First-principles data

cubic Cr3B7O13Br boracite; r2SCAN+U; energy separation to the next valence band of the same spin 0.00 eV
C32H26Mn2N4O10 (P-1); r2SCAN+rVV10; magnetic moment on the manganese atom 4.08 Bohr magnetons
CaCuCl3 (C2/c); r2SCAN+rVV10; formation energy per atom -1.90 eV atom⁻¹
CaPdPt (Imma); r²SCAN; bulk resistivity times mean free path along the axis where the product is largest 16.1 ×10⁻¹⁶ Ω m²
Zr2InN (R-3m); r²SCAN; ħω_p 3.90 eV; √⟨v_F²⟩ 5.02 ×10⁵ m/s; electrical resistivity times electron MFP 17.7 ×10⁻¹⁶ Ω m²; lowest Drude plasma frequency 3.82 eV; Drude plasma energy (maximum over directions) 3.94 eV; ρλ product along the best axis 17.5 ×10⁻¹⁶ Ω m²
RaSrAl4O8 (Imm2); HSE; theoretical minimum direct band gap 6.32 eV; theoretical band gap including spin-orbit coupling 5.98 eV; theoretical min. direct gap (incl. SOC) 6.31 eV
Si(CN2)2 (Pn-3m); r2SCAN shifted to the HSE06 gap; long-wavelength refractive index 1.61; electronic dielectric constant 2.58; real refractive index (589 nm) 1.64; V_d 24; direct absorption edge (α = 1 μm⁻¹) 5.62 eV; theoretical optical absorption onset relative to E_g 0.06 eV
ScOF (Pbca); r²SCAN; m_e* along c 3.7 m_0; electron effective mass m_e* along the a direction 4.7 m_0; m_e* along b 6.5 m_0
Li2ZnAt4 (I-42m); r2SCAN+rVV10; Li-site V_zz 0.00 ×10²¹ V/m²; Zn-site V_zz 0.62 ×10²¹ V/m²; EFG asymmetry parameter η at the Zn site 0.00; abs(C_Q) for Zn 1.84 MHz; highest nuclear quadrupole resonance frequency of zinc 0.553 MHz; At-site V_zz 68.4 ×10²¹ V/m²
V2In (I4/mmm); r2SCAN + spin-orbit coupling; orbital contribution to the V magnetic moment with spins oriented along the c axis -0.030 Bohr magnetons; orbital moment per V atom (M ∥ a) -0.029 Bohr magnetons
Hf5VFe4 (P4/mmm); r²SCAN; orbital-resolved DOS at E_F for Hf 5d (eV⁻¹ per Hf atom) 0.20; orbital-resolved DOS at E_F for V 3d (eV⁻¹ per V atom) 0.18; orbital-resolved DOS at E_F for Fe 3d (eV⁻¹ per Fe atom) 0.34
LaY3S4 (Cmmm); r²SCAN; formation energy per atom -2.29 eV atom⁻¹
Sr2AgAu6Zn (C2/m); r²SCAN; optical absorption per unit volume of a small spherical particle in water between 400 and 700 nm 27 μm²/μm³; optical absorption per unit volume of a small spherical particle in water between 700 and 1350 nm 6.2 μm²/μm³
FrLuF4 (C2/c); r²SCAN; average volume per atom 22.1 Å³ per atom
C13H16Br2Zr (P-1); r2SCAN+rVV10 shifted to the HSE06 gap; direct absorption edge (α = 1 μm⁻¹) 2.95 eV; theoretical optical absorption onset relative to E_g 0.08 eV; direct absorption edge (α = 10 μm⁻¹) 3.93 eV; direct-transition absorption coefficient α(589 nm) 0.00 per μm; theoretical maximum power conversion efficiency of a 0.5 μm thick solar cell from direct absorption 2.8 %
Ra2YbSbO6 (Fm-3m); r²SCAN; electron effective mass m_n* (density of states) 8.5 m_0; electron effective density of states (Nc) at room temperature 6.3e+20 cm^-3; energy of the next same-spin conduction band above the lowest conduction band 3.41 eV; m_h* 4.0 m_0; valence-band density-of-states effective mass 5.1 m_0; effective density of states for holes at room temperature 2.9e+20 cm^-3
K3FeSe3 (P2_1/c); r2SCAN+rVV10; average volume per atom 29.8 Å³ per atom; vs lab value: volume 30.46 Å³/atom (diffraction)
MnPd4Sn (C2/m); r²SCAN; net magnetization 0.00 μB/atom
Ce2Ni5Zn2 (R-3m); r²SCAN; net magnetization 0.12 μB/atom
ThRhSiH (P4/nmm); r²SCAN; avg. Bader charge (Th) 1.88 e; avg. Bader charge (Rh) -1.02 e; avg. Bader charge (Si) -0.15 e; avg. Bader charge (H) -0.71 e
CuPtAsO6 (C2/c); r2SCAN+U; Cu 3d electron count per atom (filled states) 9.1; copper 3d band centre (filled states only, Fermi level at zero) -3.88 eV; Pt 5d electron count per atom (filled states) 7.4; platinum 5d band centre (filled states only, Fermi level at zero) -4.29 eV; As 4s electron count per atom (filled states) 0.7; arsenic 4s band centre (filled states only, Fermi level at zero) -9.82 eV
B1 LaAs; r2SCAN+rVV10; bulk modulus B_0 72 GPa; vs lab value: bulk modulus 92 GPa
CsK2OsO4 (I-4m2); r²SCAN; Cs 5p electron count per atom (filled states) 5.9; occupied Cs 5p band centre relative to the VBM -8.28 eV; K 3p electron count per atom (filled states) 6.0; occupied K 3p band centre relative to the VBM -14.23 eV; Os 5d electron count per atom (filled states) 5.4; occupied Os 5d band centre relative to the VBM -4.63 eV
SrAlGe3 (I4mm); r²SCAN; interband imaginary permittivity ε″ at 0.5 eV 78; interband imaginary permittivity ε″ at 0.75 eV 32; interband imaginary permittivity ε″ at 1 eV 13; interband imaginary permittivity ε″ at 1.25 eV 9.3; interband imaginary permittivity ε″ at 1.5 eV 8.4; interband imaginary permittivity ε″ at 2 eV 14